{"formula": "Au₆CSi₂", "sg": "P6̄2m, hexagonal", "case": "at 16 GPa", "xc": "DFT-PBEsol", "lattice constant a [Å]": 7.319, "lattice constant c [Å]": 2.781, "density [g/cm³]": 16.09, "mean distance to the nearest neighbour [Å]": 2.447, "shortest distance from C to its first shell of neighbours [Å]": 2.259, "longest distance from C to its first shell of neighbours [Å]": 2.259}
{"formula": "MnRuAs", "sg": "P-62m", "case": "-3% biaxial strain in the (0001) plane", "experiment": "unstrained MnRuAs (P-62m): a = 6.516, c = 3.614 Å (diffraction)", "xc": "DFT-PBE", "lattice constant a [Å]": 6.325, "lattice constant c [Å]": 3.736, "density [g/cm³]": 8.887, "mean distance to the nearest neighbour [Å]": 2.472, "shortest distance from Ru to its first shell of neighbours [Å]": 2.390, "longest distance from Ru to its first shell of neighbours [Å]": 2.473}
{"formula": "alpha-titanium(III) oxide", "case": "+1% biaxial strain in the (0001) plane", "experiment": "unstrained Ti2O3 (D5_1, R-3c): a = 5.139, c = 13.659 Å; unstrained Ti2O3 (trigonal, R-3c): density 4.6 g/cm³", "xc": "DFT-PBEsol", "lattice constant a [Å]": 5.095, "lattice constant c [Å]": 13.74, "density [g/cm³]": 4.635, "mean distance to the nearest neighbour [Å]": 2.008, "shortest distance from O to its first shell of neighbours [Å]": 2.008, "longest distance from O to its first shell of neighbours [Å]": 2.063}
{"formula": "AlGaPSb", "sg": "I2₁2₁2₁, orthorhombic", "xc": "DFT-PBE", "lattice constant a [Å]": 5.850, "lattice constant b [Å]": 5.850, "lattice constant c [Å]": 11.77, "density [g/cm³]": 4.113, "mean distance to the nearest neighbour [Å]": 2.491, "shortest distance from P to its first shell of neighbours [Å]": 2.437}
{"formula": "Ti₃HfC₂N₂", "sg": "Pmm2, orthorhombic", "xc": "DFT-PBEsol", "lattice constant a [Å]": 3.074, "lattice constant b [Å]": 4.318, "lattice constant c [Å]": 6.158, "density [g/cm³]": 7.601, "mean distance to the nearest neighbour [Å]": 2.139}
{"formula": "Sn₃TiS₄Te₄", "sg": "R3m, rhombohedral", "xc": "DFT-PBEsol", "lattice constant a [Å]": 7.819, "lattice constant c [Å]": 18.78, "density [g/cm³]": 5.224, "mean distance to the nearest neighbour [Å]": 2.605, "shortest distance from Sn to its first shell of neighbours [Å]": 2.577, "longest distance from Sn to its first shell of neighbours [Å]": 2.623}
{"formula": "PtNiCuAl3", "sg": "P4mm", "xc": "DFT-PBEsol", "lattice constant a [Å]": 2.986, "lattice constant c [Å]": 8.752, "density [g/cm³]": 8.478, "mean distance to the nearest neighbour [Å]": 2.545}
{"formula": "Nb₂Ta₃TiC₃", "sg": "Cm, monoclinic", "case": "+2% biaxial strain in the (001) plane", "xc": "DFT (r2SCAN)", "lattice constant a [Å]": 11.34, "lattice constant b [Å]": 3.187, "lattice constant c [Å]": 7.285, "density [g/cm³]": 10.59, "mean distance to the nearest neighbour [Å]": 2.166, "shortest distance from Ta to its first shell of neighbours [Å]": 2.149}
{"formula": "CuMg₄O₅", "sg": "I4/mmm, tetragonal", "case": "-1% biaxial strain in the (001) plane", "xc": "DFT-PBEsol", "lattice constant a [Å]": 2.943, "lattice constant c [Å]": 21.20, "density [g/cm³]": 4.354, "mean distance to the nearest neighbour [Å]": 2.081, "shortest distance from O to its first shell of neighbours [Å]": 2.081, "longest distance from O to its first shell of neighbours [Å]": 2.146}
{"formula": "Sn₃Mn₄MgK₂", "sg": "I4/mmm, tetragonal", "xc": "DFT-PBE", "lattice constant a [Å]": 4.560, "lattice constant c [Å]": 23.87}
{"formula": "NbP (niobium phosphide)", "sg": "I4₁md, tetragonal", "case": "-1% biaxial strain in the (110) plane", "experiment": "unstrained NbP (tetragonal, I41md): density 6.5 g/cm³ (298 K); unstrained NbP (β, NbAs type, I41md): a = 3.334, c = 11.378 Å", "xc": "DFT-PBEsol", "lattice constant a [Å]": 3.310, "lattice constant c [Å]": 11.17, "density [g/cm³]": 6.725, "mean distance to the nearest neighbour [Å]": 2.497, "shortest distance from Nb to its first shell of neighbours [Å]": 2.497, "longest distance from Nb to its first shell of neighbours [Å]": 2.528}
{"formula": "AlGa₃P₄", "sg": "Cm, monoclinic", "case": "-1% biaxial strain in the (010) plane", "xc": "DFT (r2SCAN)", "lattice constant a [Å]": 12.67, "lattice constant b [Å]": 3.880, "lattice constant c [Å]": 6.615, "density [g/cm³]": 3.736, "mean distance to the nearest neighbour [Å]": 2.345, "shortest distance from Ga to its first shell of neighbours [Å]": 2.344}